Computed values

[DFT-PBEsol] CoGd₆Te₂ [P6̄2m], under uniaxial strain of -3% in the [0001] direction, other dimensions fixed: mean density of states in a window of roughly ±0.2 eV centred on EF = 1.144 states/eV per atom, spin polarisation in the vicinity of the Fermi level = -16.17 %, maximum atom-resolved spin moment = 6.922 Bohr magnetons, energy relative to the unstrained structure = 8.035 meV/atom, uniaxial normal stress (compression negative) = -3.328 GPa
[DFT-PBEsol] AgPd₅Se [P4/mmm]: mean density of states in a window of roughly ±0.2 eV centred on EF = 0.461 states/eV per atom
[DFT-r2SCAN] Fe₆Ni₂PdPt [P4mm] (remark: doubtful: it includes the strain energy of another functional's geometry): heat of formation = -0.09 eV atom⁻¹
[r2SCAN+D3(BJ)] bismuthinite (Bi₂S₃) [Pnma]: effective mass of electrons = 0.62 m₀; vs lab value: electron mass 0.76 m_e (polycrystal, 3.4e+19 carriers per cm³, 295 K)
[DFT-PBEsol] Ga₂GdLaNi₄ [P6̄m2], pressurized to 4 GPa: ΔV/V = -4.093 %
[r2SCAN-L] C₁₆H₄Cl₄N₄ [P1̄]: calculated band gap = 1.67 eV
[LC-ωPBE] CoRh3As4S4 [R3]: calculated lowest direct band-gap energy E_dir = 6.630 eV
[BLYP] AlNbRu₂ [Fm3̄m]: calculated band gap = 0.00 eV